DFT results

r2SCAN+SOC gives a neutral Ge-site vacancy (site 2 of 3) in Ca2Pt3AuGe4 (P-4m2, no. 115) (simulation box of 30 atoms) an average DOS within approximately ±0.4 eV of the Fermi level of 0.407 states/eV per atom. BLYP gives CdZn2S3 (11-20) (R3m, no. 160) (slab thickness = 7.8 Å) an ionization potential (IP) of 5.66 eV. mBEEF predicts that YCuOSe (P4/nmm, no. 129) has a calculated direct gap Eg,dir of 1.833 eV. Experimentally, it has an optical gap of 2.58 eV (tetragonal, powder, direct, diffuse reflection). HISS predicts that Ni3Ge (100) (I4/mmm, no. 139) (slab thickness = 7.2 Å) has an average DOS within approximately ±0.2 eV of the Fermi level of 0.444 states/eV per atom. PBEsol+D3(BJ) predicts that Cu2GeSe3 (Cmc21, no. 36) (remark: doubtful: it includes the strain energy of another functional's geometry) has an enthalpy of formation of -0.04 eV atom⁻¹. In experiments on Cu2GeSe3 (Cc), the formation enthalpy is -173.9 kJ/mol (powder, 298 K, EMF with a solid Cu+ electrolyte). r2SCAN gives Sc2As (P-62m, no. 189) a lattice parameter a of 7.328 Å, a unit-cell edge length c of 3.869 Å, a calculated density of 4.563 g/cm³, an average nearest-neighbor distance of 2.795 Å and a minimum nearest-neighbour distance of 2.719 Å. MS1 gives MgScCu4 (F-43m, no. 216) an average DOS within approximately ±0.4 eV of the Fermi level of 0.484 states/eV per atom. OFR2 predicts that a neutral Al vacancy (site 2 of 4) in Ti2TaAl9 (Fmmm) (36-atom cell, from the pure elements) (remark: doubtful: it includes the strain energy of another functional's geometry) has an E_f of 2.73 eV.